{"compound": "SrLa2Se2F4", "space_group": "I4/mmm", "method": "OFR2", "electron effective mass m* [mₑ]": 0.54}
{"compound": "Rb2TeSeS4", "space_group": "P1", "system": "+2.4% uniaxial strain along [001], other dimensions held", "method": "r²SCAN", "electron effective mass m* [mₑ]": 0.76}
{"compound": "TiV2NiSi2", "space_group": "R-3m", "method": "r²SCAN", "remark": "doubtful: the average over energy may be far from the value at the Fermi level itself, and can even change the other way", "average DOS within approximately ±0.2 eV of the Fermi level [states/eV per atom]": 0.812}
{"compound": "ordered Ba0.5Sr0.5PbZnN2", "space_group": "Amm2", "method": "GGA-PBEsol", "remark": "without LO-TO splitting", "highest-frequency Γ mode without LO–TO splitting [cm^-1]": 724}
{"compound": "MgMn2HfO6", "space_group": "R3", "method": "MACE-MPA-0 (machine-learned potential)", "elastic constant C44 [GPa]": 49.31, "Hill-averaged Poisson ratio": 0.327, "longitudinal wave velocity of the polycrystalline aggregate [km s⁻¹]": 6.093, "polycrystalline transverse sound velocity [km s⁻¹]": 3.091, "Debye temperature from elastic constants [K]": 459.5}
{"compound": "CdNiO2", "space_group": "Pmmm", "system": "on the lattice of MgNiO2", "method": "WC", "net magnetic moment μ [Bohr magnetons per atom]": 0.00}
{"compound": "CrSn2TaO8", "space_group": "Immm", "method": "MACE-MPA-0 (machine-learned potential)", "K_0 [GPa]": 195}
{"compound": "SbPTe3", "space_group": "C2/m", "method": "PET-MAD-S 1.6 (machine-learned potential)", "remark": "doubtful: it includes the strain energy of another functional's geometry", "ΔE_f [eV per atom]": 0.02}
{"compound": "GeSeS", "space_group": "P4/mbm", "method": "SevenNet-l3i5 (machine-learned potential)", "Voigt–Reuss–Hill shear modulus [GPa]": 19.54, "Young's modulus E in the Hill approximation [GPa]": 53.24, "elastic constant C11 [GPa]": 90.39, "elastic constant C12 [GPa]": 68.50, "elastic constant C13 [GPa]": 44.69, "elastic constant C33 [GPa]": 87.83}
{"compound": "Ca8Te3SeH8", "space_group": "C2/m", "method": "PET-OMat-S (machine-learned potential)", "Voigt–Reuss–Hill shear modulus [GPa]": 34.49, "Young's modulus E in the Hill approximation [GPa]": 82.03, "Hill-averaged Poisson ratio": 0.189, "longitudinal wave velocity of the polycrystalline aggregate [km s⁻¹]": 5.043, "polycrystalline transverse sound velocity [km s⁻¹]": 3.122, "Debye temperature from elastic constants [K]": 387.2}
{"compound": "Pb2SnCdTe4", "space_group": "R-3m", "method": "SCAN", "theoretical band gap E_g [eV]": 0.22}
{"compound": "ordered In0.4Ga0.6As0.4Sb0.6", "space_group": "R3m", "system": "(0001) plane strained biaxially by -0.8%", "method": "GAM", "volume per atom [A^3/atom]": 31.1}
{"compound": "HfZrNi4", "space_group": "F-43m", "method": "SevenNet-l3i5 (machine-learned potential)", "Voigt–Reuss–Hill shear modulus [GPa]": 51.96, "Young's modulus E in the Hill approximation [GPa]": 142.0, "elastic constant C11 [GPa]": 232.1, "elastic constant C12 [GPa]": 150.4, "elastic constant C44 [GPa]": 61.08, "Hill-averaged Poisson ratio": 0.367}
{"compound": "vysotskite (PdS)", "space_group": "P42/m", "system": "+1.2% uniaxial strain along [100]", "experiment": "unstrained PdS (P42/m): volume 17.08 Å³/atom (diffraction)", "method": "GGA-PBEsol", "volume per atom [A^3/atom]": 16.9}
{"compound": "Ba3ScAlO6", "space_group": "Cmmm", "method": "HSE", "theoretical band gap E_g [eV]": 2.84}
{"compound": "orthorhombic Cu2ZnSiSe4", "system": "at p = 1 GPa", "method": "r²SCAN", "onset of the high-absorption region (α ≥ 10/μm) [eV]": 2.612, "reflectivity R(λ = 589 nm) [%]": 27.18, "n at 589 nm": 3.161, "extinction coefficient k at 589 nm": 0.224, "n at 193 nm": 2.328, "extinction coefficient k at 193 nm": 1.992}
{"compound": "TiCr2AlC2", "space_group": "P63/mmc", "method": "r²SCAN", "net magnetic moment μ [Bohr magnetons per atom]": 0.45}
{"compound": "kotulskite (PdTe)", "space_group": "P63/mmc", "method": "GGA-PBEsol", "softest optical mode frequency at q = 0 (negative if unstable) [cm^-1]": 77.96}
{"compound": "Ti2CuAl", "space_group": "Pmmm", "method": "GGA-PBEsol", "ΔE_f [eV per atom]": -0.23}
{"compound": "CaIrO3-type Al2O3", "system": "at p = 6 GPa", "experiment": "Al2O3 (corundum (alpha), R-3c) at ambient pressure: optical gap 8.8 eV (300 K, optical spectroscopy)", "method": "HSE", "theoretical direct band gap [eV]": 6.825}
{"compound": "MnCo3Pt2Ni2", "space_group": "P-4m2", "system": "at p = 12 GPa", "method": "r²SCAN", "ΔV/V_0 [%]": -4.976}
{"compound": "PdCo3SiGe3", "space_group": "Cm", "system": "-2.4% biaxial strain in the (100) plane", "method": "HSE", "theoretical band gap E_g [eV]": 0.00}
{"compound": "α-Mg2V2O7", "space_group": "P21/c", "system": "-1% uniaxial strain along [010]", "method": "r²SCAN", "E_strained − E_unstrained [meV/atom]": 0.528, "tension-positive uniaxial stress [GPa]": -1.441}
{"compound": "TiPtNiCd", "space_group": "I-4m2", "method": "SevenNet-0 (machine-learned potential)", "remark": "doubtful: it relaxed to a cell whose proportions differ from the given one's by over 8%", "K_0 [GPa]": 144}
{"compound": "rock-salt MgS", "space_group": "Fm-3m", "method": "DFT-LDA", "theoretical band gap E_g [eV]": 2.57}
{"compound": "Ag2ZnSiS4", "space_group": "I-4", "method": "GGA-PBEsol", "ΔE_f [eV per atom]": -0.51}
{"compound": "Ta3Zr2CN4", "space_group": "P3m1", "method": "WC", "ΔE_f [eV per atom]": -1.36}
{"compound": "PbMgS2", "space_group": "Pmmn", "method": "GGA-PBEsol", "theoretical direct band gap [eV]": 1.788}
{"compound": "LaNiRuGe2", "space_group": "I-4m2", "method": "MACE-MPA-0 (machine-learned potential)", "remark": "without LO-TO splitting", "highest-frequency Γ mode without LO–TO splitting [cm^-1]": 224}
{"compound": "In6S7", "space_group": "P21/m", "system": "(001) plane strained biaxially by -1.5%", "experiment": "unstrained In6S7 (P21/m): band gap 0.93 eV (optical band-edge spectroscopy)", "method": "HSE", "theoretical direct band gap [eV]": 0.815}
{"compound": "BeZnSeTe", "space_group": "I-4m2", "method": "GGA-PBEsol", "volume per atom [A^3/atom]": 22.2}
{"compound": "LaRhP", "space_group": "I41md", "method": "HSE12s", "average DOS within approximately ±0.2 eV of the Fermi level [states/eV per atom]": 0.414}